PBE+D3(BJ) gives a free-standing 2D crystal of Zn<sub>2</sub>PI (two layers, parallel, I over I) a calculated energy gap of 0.73 eV.
PBE gives InAl2N3 [Imm2] a calculated energy gap of 1.63 eV.
LDA gives perovskite KTaO<sub>3</sub> a calculated energy gap of 2.17 eV. Experimentally, KTaO3 (Pm-3m) has a band gap of 3.5 eV (perovskite, approximate).
MS2 gives a free-standing 2D crystal of MoS<sub>2</sub> (two layers, parallel, S over a hollow) a calculated energy gap of 1.21 eV.
HSE06@PBE predicts that a free-standing 2D crystal of PbCl<sub>2</sub> (two layers, parallel, Cl over Pb) has a calculated energy gap of 3.99 eV.
PBEsol gives ZrTiCl<sub>2</sub>F<sub>2</sub> [P-3m1, no. 164] (2 + 2 superlattice) a calculated energy gap of 0.00 eV.
HSE06+D3(BJ)-ATM gives ordered In<sub>0.75</sub>Al<sub>0.25</sub>P [Amm2, no. 38] a calculated energy gap of 1.74 eV. In experiments on In0.75Al0.25P (alloy, P63mc), the band gap is 2.05 eV (nanostructure, 300 K, cathodoluminescence).
r2SCAN predicts that a sheet of AsSbSe2Te (two layers, turned 180°, Se over As) (remark: doubtful: the k-points may have missed a band edge, or a crossing of bands) has a calculated energy gap of 0.66 eV.
LDA gives Lu<sub>2</sub>Au<sub>2</sub>SnGe [P3m1, no. 156] (1 + 1 superlattice) a calculated energy gap of 0.00 eV.
PBEsol gives CsCuS2 [Cmcm] a calculated energy gap of 0.89 eV.
B3LYP gives zinc-blende GaAs [F-43m] a calculated energy gap of 1.12 eV. Experimentally, it has a band gap of 1.4 eV (300 K).
HSE06+D3(BJ) gives cubic LaAlO<sub>3</sub> a calculated energy gap of 4.90 eV. Experimentally, LaAlO3 (perovskite, R-3c) has a band gap of 5.6 eV.
PBEsol predicts that BaNiPdAs2 [P2/m] (2 + 2 superlattice) has a calculated energy gap of 0.00 eV.
HSE06@PBE gives a free-standing 2D crystal of Bi<sub>2</sub>Se<sub>2</sub>Te (two layers, parallel, Se over Se) a calculated energy gap of 1.47 eV.
HSE06 predicts that CsNaTe [P4/nmm, no. 129] has a calculated energy gap of 2.74 eV.
PBE+D3(BJ) predicts that a free-standing 2D crystal of TaSe<sub>2</sub> has a calculated energy gap of 0.00 eV.
PBE predicts that Mg<sub>2</sub>ZnCdTe<sub>4</sub> [P-4m2, no. 115] (1 + 1 superlattice) has a calculated energy gap of 1.55 eV.
HSEsol gives Sr2BiTaO6 [Amm2] a calculated energy gap of 4.44 eV.
PBE gives AgPt [P3m1, no. 156] (2 + 2 superlattice) a calculated energy gap of 0.00 eV.
PBE predicts that Rb<sub>2</sub>Au<sub>6</sub>P<sub>2</sub>IBr [P3m1, no. 156] (2 + 2 superlattice) has a calculated energy gap of 0.31 eV.
GW (G0W0 from PBE) gives ZrSiN<sub>2</sub>O [Cc, no. 9] a calculated energy gap of 4.98 eV.
r2SCAN gives NbWSe4 [P-6m2] a calculated energy gap of 0.00 eV.
PBE+rVV10L gives a free-standing 2D crystal of HfSeTe (two layers, parallel, Te over Te) a calculated energy gap of 0.00 eV.
PW91 gives InGaAl2N4 [P3m1] (1 + 1 superlattice) a calculated energy gap of 1.39 eV.
GLLB-SC gives AlInPAs [R3m] a calculated energy gap of 2.03 eV.
HSE06 predicts that NaBiSe<sub>2</sub> [P3m1, no. 156] has a calculated energy gap of 1.80 eV.
GW (G0W0 from PBE) predicts that cubic AlAs has a calculated energy gap of 2.09 eV. When it is measured, the band gap is 2.13 eV (zincblende, 300 K, indirect).
r2SCAN+rVV10 gives Li<sub>2</sub>FeO<sub>2</sub> [P-3m1, no. 164] a calculated energy gap of 0.00 eV.
PBE0@PBE predicts that a free-standing 2D crystal of WO<sub>2</sub> (two layers, parallel, O over a hollow) has a calculated energy gap of 2.70 eV.
GW (G0W0 from PBE) predicts that GaAlS<sub>3</sub> [Cc, no. 9] has a calculated energy gap of 3.45 eV.
rev-vdW-DF2 gives TiMoS4 [P-6m2] a calculated energy gap of 0.00 eV.
vdW-DF-cx gives TiAlW4 [Cmme] (2 + 2 superlattice) a calculated energy gap of 0.00 eV.